Simulation summary

crystal; symmetry; case; method; remark; result; measured
CuGe4Se2Te3; Cm; -; DFT-PBEsol; -; heat of formation -0.12 eV atom⁻¹; -
BaNi2GeSn; I4mm; +1% axial strain in the [110] direction; DFT-PBE; -; "density of states within about 0.2 eV of the Fermi energy 0.670 states/eV per atom; elastic strain energy 0.148 meV/atom; uniaxial tensile stress (negative in compression) 0.311 GPa"; -
HgZn3S4; P3m1; -1.5% biaxial strain in the (0001) plane; HSE06@PBE; -; computed energy gap 1.69 eV; -
TiO2; P42/nmc; -; DFT-PBE; doubtful: the cell is unstable against strain in DFT; "stiffness matrix element C11 204.2 GPa; stiffness matrix element C12 356.1 GPa; stiffness matrix element C13 55.39 GPa; stiffness matrix element C33 117.1 GPa; stiffness matrix element C44 -136.1 GPa"; -
Nb4CN3; Pm-3m; fixed Hf4CN3 cell; DFT-PBE; -; bulk modulus B 208 GPa; -
Ge2SSe; -; 2D form, +4% uniaxial strain along the shortest lattice vector; rev-vdW-DF2; -; E_vac − E_VBM 4.69 eV; -
VScAs2Cl2; Pm; -; PBE+D3(BJ); -; computed E_g^dir 0.407 eV; -
Cu2Ag3Cl5; C2/m; (010)-plane biaxial strain: -3%; DFT-PBEsol; -; elastic strain energy 5.409 meV/atom; -
Fe2BiLaO6; R32; -; RPBE; doubtful: it includes the strain energy of another functional's geometry; heat of formation -1.73 eV atom⁻¹; -
HgCd3SeTe3; R3m; -; Stillinger-Weber (force field); -; atomic volume 32.3 Å³/atom; -
CeRu2Si2; I4/mmm; -; DFT-PBEsol; -; "cell parameter a 4.154 Å; c lattice constant 9.593 Å; theoretical density 7.993 g cm⁻³; average distance from each atom to its closest neighbor 2.530 Å; shortest Ru–neighbor distance in the first coordination shell 2.369 Å; distance from Ru to its farthest first-shell neighbor 2.369 Å"; a = 4.192, c = 9.78 Å (ThCr2Si2 type)
Fe3MnN; P4/mmm; +2.25% [001]/[110] shear strain; DFT-PBEsol; -; magnetic moment per atom 1.67 μ_B/atom; -
In3Cu4Au; P-6m2; -; DFT-PBEsol; -; atomic volume 17.1 Å³/atom; -
GeSn2N4; Pm; under 6 GPa; DFT-PBEsol; -; "distance from Sn to its farthest first-shell neighbor 2.125 Å; relative volume change -5.554 %"; -
MoWO6; P21; -2.25% strain along [010], no Poisson relaxation; PW91; -; m_e* 0.54 m_e; -
cubic perovskite cesium lead bromide; -; -; DFT-PBE; -; reciprocal of the direction-averaged inverse hole effective mass 0.175 m_e; CsPbBr3 (Pnma): hole mass = 0.26 m_e (angle-resolved photoelectron spectroscopy)
TaNb7P8; P2/m; -; DFT-PBE; -; density of states within about 0.4 eV of the Fermi energy 0.708 states/eV per atom; -
AlGa2Sb3; Imm2; -1% axial strain in the [100] direction; PET-OMat-S (machine-learned potential); -; atomic volume 29.9 Å³/atom; -
GeBi2S2Te2; -; 2D form; DFT-PBE; doubtful; EA 5.26 eV; -
NbTaAg2O6; R3; -; DFT-PBEsol; -; m_e* 0.61 m_e; -
cubic magnesium stannide; -; -; DFT-PBE; -; "shear modulus (VRH average) 25.69 GPa; polycrystalline Young's modulus (Hill) 63.70 GPa; stiffness matrix element C11 69.45 GPa; stiffness matrix element C12 26.48 GPa; stiffness matrix element C44 28.95 GPa; Hill-averaged Poisson ratio 0.240"; shear modulus = 34.2 GPa (Voigt average from measured stiffnesses), C11 = 82.4 GPa (sound velocities), C12 = 20.8 GPa (sound velocities), C44 = 36.6 GPa (300 K)
La-123 (La-123); -; under 10 GPa; vdW-DF2; -; density of states within about 0.4 eV of the Fermi energy 0.308 states/eV per atom; -
γ-silicon nitride; -; (001)-plane biaxial strain: +0.75%; DFT (r2SCAN); -; m_e* 0.38 m_e; Si3N4 (amorphous): electron mass = 0.5 m_e (film, approximate value)
ZrHf2SSe5; P3m1; -; MACE-MPA-0+D3(BJ) (machine-learned potential); -; lowest zone-center optical phonon frequency (negative if imaginary) 17.77 1/cm; -